{"formula": "B2NAs", "sg": "R3m", "case": "on the lattice of B2NP", "xc": "DFT (LDA)", "calculated energy band gap [eV]": 0.00}
{"formula": "V2Ga", "sg": "I4/mmm", "case": "on the lattice of V2Al", "xc": "HSEsol", "calculated energy band gap [eV]": 0.00}
{"formula": "Au3NbSe2Te2", "sg": "Cmm2", "case": "on the lattice of Ag3NbSe2Te2", "xc": "DD-r²SCANH", "calculated energy band gap [eV]": 1.42}
{"formula": "CrB-type niobium monoboride", "sg": "Cmcm", "case": "+4.5% shear strain between [001] and [010]", "experiment": "unstrained NbB (Cmcm): band gap 0 eV (a metal, no gap)", "xc": "r²SCAN+SOC", "calculated energy band gap [eV]": 0.00}
{"formula": "silicon carbide (SiC)", "sg": "Imm2", "case": "at 15 GPa", "experiment": "SiC (α (mainly 6H), P63mc) at ambient pressure: band gap 2.86 eV (298 K)", "xc": "evGW0@r²SCAN", "calculated energy band gap [eV]": 1.21}
{"formula": "wurtzite boron phosphide", "sg": "P63mc", "experiment": "BP (zinc blende, F-43m): band gap 2.0 eV", "xc": "DFT (LDA)", "calculated energy band gap [eV]": 0.80}
{"formula": "wurtzite magnesium sulfide", "xc": "revTPSS", "calculated energy band gap [eV]": 3.63}
{"formula": "LaHgSi", "sg": "I41md", "xc": "AM05", "calculated energy band gap [eV]": 0.00}